LaLuO2S (space group P3m1) was studied in GW (G₀W₀@PBE) (remark: doubtful), where its calculated Eg^dir equals 3.927 eV.

B2NP (space group P-6m2) (in the B2NAs lattice) was studied in r2SCAN+rVV10 (remark: doubtful: the gap is so narrow that the bands may be crossed or inverted), where its calculated Eg^dir equals 0.261 eV.

Within revPBE, AlTaO4 (space group P2/c) is found to have a calculated Eg^dir of 3.961 eV.

Within HSE06, TiMo3Se8 (space group P-6m2) (remark: doubtful: the gap is so narrow that the bands may be crossed or inverted) is found to have a calculated Eg^dir of 1.219 eV.

Within HSE06, Li5PS4Cl2 (space group Amm2) (+1.5% uniaxial strain along [010], other dimensions held) is found to have a calculated Eg^dir of 4.091 eV.

Experiment gives NaNbO3 (Pbcm) a smallest direct gap of 4.45 eV (295 K, spectroscopic ellipsometry). NaNbO3 (space group R3m) was studied in GW (G₀W₀@PBE), where its calculated Eg^dir equals 4.925 eV.

Ag2PbPI (space group P3m1) was studied in HSE06@PBE, where its calculated Eg^dir equals 1.366 eV.

Within HSE06@PBE, BaMgTe2O7 (space group Ama2) is found to have a calculated Eg^dir of 3.826 eV.

Measurements on unstrained SiO2 (P42/mnm) find an optical gap of 8.75 eV (single crystal, 290 K, optical absorption threshold). orthorhombic tridymite (SiO2) (space group C2221) (+3% uniaxial strain along [010]) was studied in r2SCAN, where its calculated Eg^dir equals 6.260 eV.

InGaPAs (space group Pmm2) (-1.5% equibiaxial strain in (001)) was studied in HSE06, where its calculated Eg^dir equals 0.945 eV.

In3Ga3S2Se4 (space group Cm) (-1% uniaxial strain along [100]) was studied in HSE06@PBE, where its calculated Eg^dir equals 1.375 eV.

Within LDA, cubic SrZrO3 is found to have a calculated Eg^dir of 3.507 eV.